Calculated properties

We ran r2SCAN meta-GGA on MnCuGa [P63/mmc] and found that its average DOS within approximately ±0.2 eV of the Fermi level is 0.489 states/eV per atom, its spin polarization near the Fermi level is -54.80 % and its maximum local spin moment is 3.812 μB. When Ni4Au2CuAg2 [C2/m] is calculated with r2SCAN meta-GGA, the average distance d_avg from Ag to the 12 nearest atoms is 2.761 Å and the average distance d_avg from Cu to the 12 nearest atoms is 2.617 Å. We ran r2SCAN meta-GGA on Co3NiMn4 [Im-3m] and found that its net spin moment is 2.15 Bohr magnetons per atom. We ran AM05 on Mg4Au3As [R-3m] and found that its average DOS within approximately ±0.4 eV of the Fermi level is 0.278 states/eV per atom. We ran DFT (PBEsol) on Mo4Rh5Zn [P4/mmm] and found that its E_f is -0.25 eV atom⁻¹. We ran r2SCAN meta-GGA on a (11-20)-oriented surface of In2Al2AsSb3 [P3m1] (8.8 Å film) and found that its specific surface energy is 0.47 J/m^2. We ran r2SCAN meta-GGA on the (10-11) surface of MgFe6Ge4 [R-3m] (4.2 Å film) and found that its average DOS within approximately ±0.2 eV of the Fermi level is 0.569 states/eV per atom, its spin polarization near the Fermi level is -46.64 % and its maximum local spin moment is 2.974 μB. When NbW2CrN2 [P4mm] is calculated with SCAN+rVV10, the net spin moment is 0.27 Bohr magnetons per atom. We ran r2SCAN meta-GGA on Co substituting for Ru (CoRu) (next to 4 Al and 4 Ti) in Ti2Ru3IrAl2 [P4/mmm] (1 in 12) and found that its average DOS within approximately ±0.4 eV of the Fermi level is 0.266 states/eV per atom. When Sb substituting for Bi (SbBi) (site 2 of 2) in GeBi4Te7 [P-3m1] (1 in 12) is calculated with DFT-LDA, the calculated largest eigenvalue gap in the neighborhood of the Fermi level is 0.407 eV and the calculated HOMO-LUMO gap is 0.407 eV. In the lab, undoped GeBi4Te7 (P-3m1) shows a band gap of 0.21 eV (powder, temperature dependence of resistivity in the intrinsic region). We ran MACE-MPA-0 (machine-learned potential) on the (11-20) surface of MgSnO3 [R3c] (10.5 Å film) and found that its specific surface energy is 1.45 J/m^2. We ran HISS on a (001)-oriented surface of CaGa2Al [Pnma] (11.2 Å film) and found that its calculated E_gap is 0.00 eV.